DFT results

Compound  Symmetry  System  Functional  Result  lab value
SrCuSeF  P4/nmm, No. 129  lattice parameters set to SrCuSF values  HSEsol  calculated lowest direct bandgap 2.954 eV  SrCuSeF (P4/nmm): optical gap 2.8 eV (at an unstated temperature, by optical transmission, on a film)
CuBSSe  Cc  -  sX-LDA  calculated lowest direct bandgap 2.363 eV; median energy of optical transitions 6.319 eV  -
In2Ga2SSe3  Pm  -3.6% biaxial strain in the (001) plane, other dimensions held  N12-SX  calculated lowest direct bandgap 2.243 eV  -
ZnGaAlS4  I-4, No. 82  -  DFT-LDA  calculated lowest direct bandgap 2.788 eV  -
NiAs-type barium oxide  -  under biaxial strain of -0.8% in the (11-20) plane  evGW0@r2SCAN  calculated lowest direct bandgap 3.983 eV; median energy of optical transitions 9.375 eV  unstrained BaO (NaCl type, Fm-3m): smallest direct gap 3.98 eV (single crystal, 2 K, direct gap at X point)
C2H3AuClN  P21/m, No. 11  P = 1 GPa  M08-SO  calculated lowest direct bandgap 6.858 eV  -
C2H5N11O2  P-1, No. 2  -  rVV10  calculated lowest direct bandgap 1.823 eV  -
Ga4AlInN6  R3, No. 146  under biaxial strain of +1% in the (11-20) plane  DFT (PBEsol)  calculated lowest direct bandgap 1.588 eV  -